We ran HSEsol on SrLaAgSe3 (C2/m) (+1.5% biaxial strain in the (010) plane) and found that its computed band gap Eg is 1.64 eV.
When MgSc2Ir (P4/mmm) (+0.5% biaxial strain in the (110) plane) is calculated with LDA (VWN), the computed band gap Eg is 0.00 eV.
We ran LDA+U on Au2MoO4 (Fd-3m) and found that its computed band gap Eg is 0.48 eV.
When MgHg2S3 (Cc) (+1.2% uniaxial strain along [010]) is calculated with PBEsol+D3(BJ), the computed band gap Eg is 0.80 eV.
When Pd2PtCu5 (Cmmm) is calculated with PBEsol, the computed band gap Eg is 0.00 eV.
We ran HSE06 on Sr2AlNbO6 (Fm-3m) (+3.6% uniaxial strain along [111], other dimensions held) and found that its computed band gap Eg is 4.45 eV.
We ran HSE06 on Sn8Si7C (R3m) (at 4 GPa) and found that its computed band gap Eg is 0.00 eV.
We ran rMS-RPBEl on Ir3RhPt2 (P3m1) and found that its computed band gap Eg is 0.00 eV.
We ran DD-r2SCANH on GeSeO (P3_1) and found that its computed band gap Eg is 2.94 eV.
When Ta5Cu3 (P4/mmm) is calculated with BEEF-vdW, the computed band gap Eg is 0.00 eV.
When SnBi4S7 (Cm) is calculated with HSE06, the computed band gap Eg is 0.87 eV.
When Ta3NbCo8Ga4 (Pm-3m) (no spin) is calculated with PBEsol, the computed band gap Eg is 0.00 eV.
We ran r2SCAN on Ti4AgAl5 (P4/mmm) (+0.8% uniaxial strain along [001]) and found that its computed band gap Eg is 0.00 eV.
When MgZn4Se4Te (R3m) is calculated with r2SCAN, the computed band gap Eg is 0.90 eV.
We ran GLLB-SC on Pb2SnZnS4 (Pm) and found that its computed band gap Eg is 2.48 eV.
When CdPb2ZnO4 (Imm2) is calculated with HSE06 (remark: doubtful: it relaxed to a cell whose proportions differ from the given one's by over 8%), the computed band gap Eg is 2.73 eV.
When vanadium ditelluride (VTe2) (P6_3mc) (at 2 GPa) is calculated with r2SCAN+rVV10, the computed band gap Eg is 0.00 eV.
When mercury gallium selenide (HgGa2Se4) (I-4) (on the lattice of HgGa2S4) is calculated with optB88-vdW, the computed band gap Eg is 1.09 eV. Experiment gives unstrained HgGa2Se4 (I-4) a band gap of 1.95 eV.
We ran HSE06+D3(BJ) on C6H6 (Pbca) (+0.75% biaxial strain in the (010) plane) and found that its computed band gap Eg is 5.47 eV. In the lab, unstrained C6H6 (Pbca) shows a band gap of 8.0 eV (upper end of the quoted range of measured gaps).
When Ge4Zn2O4Br3Cl (P1) (at 8 GPa) is calculated with HSE06, the computed band gap Eg is 2.76 eV.
We ran r2SCAN on InGaAlSe3 (Cm) and found that its computed band gap Eg is 1.79 eV.
We ran LDA on InSb2Se (P-1) and found that its computed band gap Eg is 0.00 eV.
When TaCo4Al5 (P4/mmm) (+1% biaxial strain in the (001) plane, other dimensions held) is calculated with LDA, the computed band gap Eg is 0.00 eV.
When Ru2Ni6Si3Ge (Pm) (-0.5% biaxial strain in the (100) plane) is calculated with PBEsol, the computed band gap Eg is 0.00 eV.
We ran TASK on PbFBr (Cmcm) and found that its computed band gap Eg is 4.47 eV.
We ran GW (G0W0 from PBE) on InAl5N6 (P3m1) (-3% biaxial strain in the (0001) plane) and found that its computed band gap Eg is 2.35 eV.
We ran HSE06+D3(BJ) on C6H9N3S2 (P21) (-3% biaxial strain in the (001) plane) (remark: doubtful: the cell isn't fully relaxed) and found that its computed band gap Eg is 2.65 eV.
We ran r2SCAN+SOC on Fe3Al2Si (P-3m1) (+1% biaxial strain in the (0001) plane) and found that its computed band gap Eg is 0.00 eV.
When AlBiTe (Pnma) is calculated with HSE06, the computed band gap Eg is 1.25 eV.
We ran SOGGA on BaCaTaNbO6 (F-43m) (+1% uniaxial strain along [001]) and found that its computed band gap Eg is 0.00 eV.
We ran M06-SX on CdO (Pm-3m) (at 12 GPa) (remark: doubtful) and found that its computed band gap Eg is 0.36 eV. As measured, CdO (Fm-3m) at ambient pressure has a band gap of 0.84 eV (100 K, thermoreflectance).
When BaPbAl4Se4Te4 (C222) (on the lattice of BaCaAl4Se4Te4) is calculated with HSE06, the computed band gap Eg is 2.57 eV.